Q: What does r2SCAN give for orthorhombic Sc2SeS2 in Immm?
A: The volume is 23 Å³/atom.

Task: estimate the r2SCAN result for ReAuAlSi in P4/nmm.
Answer: volume 14 Å³/atom

Task: estimate the r2SCAN result for orthorhombic TiSi2As2SeS in Pnma.
Answer: volume 23 Å³/atom

Task: estimate the r2SCAN+U result for σ-Ni2P2O7 in P21/c.
Answer: volume 10 Å³/atom
Experimentally, it has a volume of 10.71 Å³/atom (diffraction).

Q: What does r2SCAN+U give for Li4Fe3CrO8 in C222?
A: The volume is 9 Å³/atom.

Q: What does r2SCAN give for tetragonal TiVSb4 in P4/mcc (without spin polarization)?
A: The volume is 21 Å³/atom.

Task: estimate the r2SCAN result for Hf7Sn2N6 in P-6m2.
Answer: volume 14 Å³/atom

Task: estimate the r2SCAN result for LiCuMgSe2 in P3m1.
Answer: volume 18 Å³/atom

Q: What does r2SCAN give for trigonal Zr30CoIn4CBi18 in P31m?
A: The volume is 23 Å³/atom.

Task: estimate the r2SCAN result for hexagonal Ti8B16H in P-6m2.
Answer: volume 8 Å³/atom

Task: estimate the r2SCAN result for monoclinic Th2Sc2SnSiC in C2/m.
Answer: volume 23 Å³/atom

Q: What does r2SCAN+rVV10 give for cubic Li3La3Sb4 in I-43d?
A: The volume is 25 Å³/atom.

Task: estimate the r2SCAN+rVV10 result for triclinic AgCuMgSiTe3Se in P1.
Answer: volume 27 Å³/atom

Task: estimate the r2SCAN result for CsHf6Zr3N12 in P-31m.
Answer: volume 18 Å³/atom

Q: What does r2SCAN give for orthorhombic Pd5AgSn2 in Pbam?
A: The volume is 16 Å³/atom.

Task: estimate the r2SCAN result for triclinic GdHf6TaO16 in P1.
Answer: volume 12 Å³/atom